Within RPBE+D3+U, ZnCl2 (space group #166) is found to have a cell volume per atom of 21.3 Å³ per atom. Measurements on ZnCl2 (P21/c) find a volume of 25.10 Å³/atom (diffraction).

Within MEAM (force field), fluorite-type PtAl2 (space group #225) is found to have a cell volume per atom of 17.6 Å³ per atom. As measured, it has a volume of 17.20 Å³/atom (diffraction).

Zn4SnGeSi2N8 (space group P1) was studied in PET-OMAD-S (machine-learned potential), where its cell volume per atom equals 11.3 Å³ per atom.

HfGeO4 (space group I41/a) was studied in DFT (r2SCAN), where its cell volume per atom equals 10.3 Å³ per atom. Measurements on it find a volume of 10.34 Å³/atom (diffraction).

Li2CPN (space group #42) was studied in PET-OMat-S (machine-learned potential), where its cell volume per atom equals 18.6 Å³ per atom.

Within PET-OMAD-S+D3(BJ) (machine-learned potential), Bi2InSbTe6 (space group #8) is found to have a cell volume per atom of 30.3 Å³ per atom.

ScBi3O4Se2 (space group #38) was studied in DFT (PBEsol), where its cell volume per atom equals 17.4 Å³ per atom.

Within DFT (PBEsol), GaAl2As3 (space group #119) is found to have a cell volume per atom of 22.9 Å³ per atom.